1. NbV3Au4 (space group I4/mmm): DFT-HSE06 K0 110 GPa
2. AlNbO4 (aluminum niobate) (space group I41md): DFT-PBEsol K0 221 GPa
3. Mg2CuInS4 (space group I-42m): DFT (LDA) K0 71 GPa
4. CuAuSn8 (space group C222): DFT-HSE06 K0 58 GPa
5. LiBSe2 (space group I-42d): DFT-PBEsol K0 58 GPa
6. CuInSe2 (copper indium diselenide) (space group I-42m): DFT-PBEsol K0 22 GPa [expt.: CuInSe2 (chalcopyrite, I-42d): bulk modulus = 53.6 GPa]
7. Sr2SnTe3Se (space group Ama2): MACE-MPA-0 (machine-learned potential) K0 23 GPa
8. Pt2Cd3 (space group P-3m1): PET-OMat-S (machine-learned potential) K0 101 GPa
9. FrBe2BO3F2 (space group R32): PET-MAD-S 1.6+D3(BJ) (machine-learned potential) K0 66 GPa
10. Ca2Zn2SeTe3 (space group Cm): DFT-PBEsol K0 36 GPa
11. MnV2S4 (space group P-1): SevenNet-0 (machine-learned potential) (remark: not the ground state) K0 47 GPa
12. PtTeClF (space group P-1): r²SCAN+rVV10 K0 32 GPa
13. La2Pd2GaAs (space group P-6m2): DFT-PBEsol K0 91 GPa
14. AgCu4Al3 (space group P3m1): MACE-MPA-0 (machine-learned potential) K0 104 GPa
15. ScGaAl3As5 (space group Imm2): DFT-PBEsol K0 68 GPa
16. CaC2-II (space group C2/c): DFT-r2SCAN K0 56 GPa [expt.: CaC2 (CaC2-I, tetragonal, I4/mmm): bulk modulus = 62 GPa (powder, in situ high-pressure XRD)]